Computed values

Formula; Space group; System; Method; Remark; Volume [Å³ per atom]; measured
NiP3Si2; Imm2; uniaxial [100] strain of +1%; DFT-LDA; -; 16.7; -
Ir3Ru; Cmmm; -; vdW-DF-cx; -; 14.0; -
CoGaRuTi; F-43m; at 2 GPa; DFT (PBEsol); -; 12.7; -
Ag2InMnO4; C2/m; -; DFT (PBEsol); -; 13.3; -
NOSrY; P4/mmm; -; SCAN; -; 15.8; -
Co4Ge3SiV4; P-43m; at 16 GPa; SevenNet-0 (machine-learned potential); -; 12.9; -
Ge2TaTi3; I4mm; -; DFT (PBEsol); -; 15.8; -
BaCa6KLa3Sr; I4mm; -; r2SCAN meta-GGA; -; 46.5; -
BrCClN2Sr2; Cm; -; OFR2; -; 21.6; -
AlAu; Cm; -; r2SCAN meta-GGA; -; 16.6; -
K2Pt3Se4; Fmmm; -; WC; -; 25.8; -
LaYNi4In2; P-6m2; -; r2SCAN meta-GGA; -; 18.8; -
Na2CdSnS3Se; Cm; -; HSE06 hybrid DFT; -; 27.8; -
Cd5Se2Te3; R3m; -; DFT (PBEsol); -; 31.7; -
epsilon-FeSi; P213; (001) in-plane biaxial strain of +2%; PET-MAD-S 1.6 (machine-learned potential); -; 11.0; -
zincblende GeSi; -; -; mBEEF; -; 21.2; -
SnPt2Se6; P-3m1; -; rVV10; -; 23.4; -
CCr2LaSi2; P4/mmm; uniaxial [001] strain of +0.5%; SevenNet-0 (machine-learned potential); -; 14.7; -
AsClSe; P3m1; -; r2SCAN+D4; -; 24.1; -
Co3Cu2In2Ni; Fmmm; -; r2SCAN+rVV10; doubtful: it relaxed to a cell whose proportions differ from the given one's by over 8%; 13.2; -
S4SnZr; P3m1; (1,1) superlattice; PET-OMat-S+D3(BJ) (machine-learned potential); -; 22.4; -
Cs2Se4TlV; I-42m; -; r2SCAN meta-GGA; -; 36.0; -
C6Ta2V3W; P4mm; -; OFR2; -; 10.0; -
BrCl3Li3Na; Pm-3m; -; r2SCAN meta-GGA; -; 19.2; -
C40 Si2W; -; uniaxial [1-100] strain of +1%; r2SCAN+rVV10+SOC; -; 13.3; unstrained Si2W (I4/mmm): volume 13.48 Å³/atom (diffraction)
CLiTi2; R3m; -; rev-vdW-DF2; -; 15.1; -
MoS4Zr; Pmmn; uniaxial [100] strain of +2.4%; GFN1-xTB (tight binding); doubtful: it relaxed to a cell whose proportions differ from the given one's by over 8%; 19.7; -
Co4Ni; I4/m; -; HSE06 hybrid DFT; doubtful: the cell isn't fully relaxed; 11.5; -
CoMo4Nb6Ru; I4/mmm; -; DFT (PBEsol); -; 15.8; -
Sr2GaNbO6; Fm-3m; -; r2SCAN+D3(BJ)-ATM; -; 12.2; -
Ni2Si3V; P-4m2; -; AM05; -; 13.1; -
Al5As3P2; I-4m2; (110) in-plane biaxial strain of +2%; PET-MAD-S 1.6 (machine-learned potential); -; 22.4; -